Simulation summary

We ran DFT (PBEsol) on Ni2PtPd in C2/m and found that its average volume per atom is 12.8 Å3/atom.
When SnMgNi2 in Fm-3m, cubic is calculated with MACE-MPA-0 (machine-learned potential), the average volume per atom is 14.6 Å3/atom. In the lab, SnMgNi2 (Fm-3m) shows a volume of 14.17 Å³/atom (diffraction).
We ran DFT (r2SCAN) on In4Al2P3Sb3 in Cm and found that its theoretical minimum direct energy gap is 0.538 eV.
We ran DFT (LDA) on WMoN2 in P3m1 and found that its electronic density of states near the Fermi level (within about 0.2 eV) is 0.650 states/eV per atom and its avg. Fermi velocity v_F is 3.200 10⁵ m/s.